Calculated properties

With HSE06+SOC, we obtain for p-type carriers in CZTS (Cu₂ZnSnS₄) (Pmn2₁, no. 31) a Seebeck coefficient S at room temperature and doping concentration 1e+18 cm⁻³ of 499 uV/K, a Seebeck coefficient S at room temperature and doping concentration 1e+19 cm⁻³ of 305 uV/K, a Seebeck coefficient S at room temperature and doping concentration 1e+20 cm⁻³ of 144 uV/K and a Seebeck coefficient S at room temperature and doping concentration 1e+21 cm⁻³ of 64 uV/K.
Calculations on holes in Nb2Ir2InSb (I-42d) with r²SCAN+SOC (remark: The undoped crystal's own electrons and holes change the coefficient by 10 μV/K or more up to 10¹⁸ per cm³ at 600 K and up to 10¹⁹ at 900 K, and the second set's often at heavier doping and lower temperature too. Those values, of which some even have their sign reversed, hang on the gap, and on giving electrons and holes the same relaxation time. HSE06 gives these bands a gap of 1.00 eV) yield a maximum power factor per unit relaxation time (PF/τ) for Seebeck magnitudes ≥ 100 μV/K at room temperature of 5.7 ×10¹⁰ W/(m K² s) and a maximum power factor per unit relaxation time (PF/τ) for Seebeck magnitudes ≥ 100 μV/K at 600 K of 25 ×10¹⁰ W/(m K² s).
With r²SCAN, we obtain for Au2 S3 Sn1 (Cmc2₁, no. 36) (remark: signs depend on the cell's orientation) a SHG coefficient d32 of -22.5 pm/V, a SHG coefficient d31 of -11.5 pm/V and a SHG coefficient d33 of 3.31 pm/V.
With HSE06+SOC, we obtain for electron transport in Bi2 Se2 Te1 (R3m, no. 160) a Seebeck coefficient S at room temperature and doping concentration 1e+18 cm⁻³ of -123 uV/K, a Seebeck coefficient S at room temperature and doping concentration 1e+19 cm⁻³ of -82 uV/K and a Seebeck coefficient S at room temperature and doping concentration 1e+20 cm⁻³ of -44 uV/K.
With r²SCAN+U, we obtain for wolframite-type iron vanadate (P2/c, no. 13) (remark: has imaginary modes) a most imaginary phonon frequency of -40 cm-1 and a largest phonon frequency in the Brillouin zone of 851 cm-1.
Calculations on Ge2 S3 (Pnma, no. 62) (at 300 K) with r²SCAN+rVV10 yield a median mean free path of heat-carrying phonons of 16 nm, a median group velocity of heat-carrying phonons of 2.2 km/s and a median relaxation time of heat-carrying phonons of 6.6 ps.
Calculations on ordered MgSiAs₀.₅P₁.₅ (C2, no. 5) (at 600 K) with r²SCAN yield an upper cut-off frequency enclosing 50% of the integrated spectral thermal conductivity κ(ω) for 100 nm grains of 82 cm-1 and an upper cut-off frequency enclosing 90% of the integrated spectral thermal conductivity κ(ω) for 100 nm grains of 206 cm-1.
With r²SCAN+SOC, we obtain for Hf1 Ni4 Sb4 Ti2 (I-42m, no. 121) (remark: The undoped crystal's own electrons and holes change the coefficient by 10 μV/K or more up to 10¹⁸ per cm³ at 600 K and up to 10¹⁹ at 900 K, and the second set's often at heavier doping and lower temperature too. Those values, of which some even have their sign reversed, hang on the gap, and on giving electrons and holes the same relaxation time. HSE06 gives these bands a gap of 0.88 eV) an intrinsic S at T = 600 K (DOS scattering model) of -477 uV/K and an intrinsic S at T = 900 K (DOS scattering model) of -358 uV/K.
With r²SCAN+SOC, we obtain for holes in PbS (Pnma) (remark: The undoped crystal's own electrons and holes change the coefficient by 10 μV/K or more up to 10¹⁸ per cm³ at 900 K, and the second set's often at heavier doping and lower temperature too. Those values hang on the gap, and on giving electrons and holes the same relaxation time. r2SCAN usually makes a gap too narrow. HSE06 gives these bands a gap of 1.31 eV) a Seebeck coefficient S at room temperature and doping concentration 1e+18 cm⁻³ of 455 uV/K, a Seebeck coefficient S at room temperature and doping concentration 1e+19 cm⁻³ of 264 uV/K, a Seebeck coefficient S at room temperature and doping concentration 1e+20 cm⁻³ of 118 uV/K and a Seebeck coefficient S at room temperature and doping concentration 1e+21 cm⁻³ of 57 uV/K.
With r²SCAN, we obtain for magnesium orthovanadate (Mg₃V₂O₈) (Cmce, no. 64) a static dielectric constant of 9. Measurements on it find a static permittivity of 9.59 (polycrystal, microwave measurement at 13.69 GHz).
With r²SCAN, we obtain for Sc5Sn3 (P63/mcm) a scandium phonon band centre of 182 cm-1 and a tin phonon band centre of 121 cm-1.
With r²SCAN, we obtain for ZnBe3O4 (I-42m) (at 600 K) a median mean free path of heat-carrying phonons of 28 nm, a median group velocity of heat-carrying phonons of 4.5 km/s and a median relaxation time of heat-carrying phonons of 6.3 ps.